| crystal | space group | case | functional | remark | result | measured |
|---|---|---|---|---|---|---|
| Y₂ScInN₄ | R3m, rhombohedral | - | PBEsol | - | hole effective mass (harmonic mean over directions) 0.429 m_e | - |
| Ge₂N₂O | Cmc2₁, orthorhombic | +3% strain applied along the [010] axis | PBE | - | E_strain 5.153 meV/atom; uniaxial normal stress (compression negative) 4.047 GPa | - |
| Ti₂VCu₃ | P3m1, trigonal | under an applied pressure of 6 GPa | LDA | - | cell length a 2.538 Å; unit-cell edge length c 13.18 Å; mass density 7.618 g cm⁻³; mean distance to the closest neighbouring atom 2.521 Å | - |
| HfVNbN₃ | Imm2, orthorhombic | using the HfTiNbN₃ cell parameters | PBE | - | N(E) within ~0.2 eV of EF 0.451 states/eV per atom | - |
| ScInO₃ | R3c, rhombohedral | - | PW91 | - | hole effective mass (harmonic mean over directions) 1.725 m_e; shear modulus (VRH average) 67.41 GPa; Young's modulus E in the Hill approximation 177.3 GPa; C11 275.1 GPa; C12 138.6 GPa | - |
| cubic RbGeBr₃ | - | - | TPSS | - | cell volume per atom 34.5 Å3/atom | RbGeBr3 (Pna21): volume 34.80 Å³/atom (diffraction) |
| In₃P₂Sb | P3m1, trigonal | - | PBE+D2 | doubtful: it includes the strain energy of another functional's geometry | E_form 0.09 eV atom⁻¹ | - |
| AgLaF₄ | P6̄m2, hexagonal | - | PBE+D3(BJ) | - | cell volume per atom 13.2 Å3/atom | - |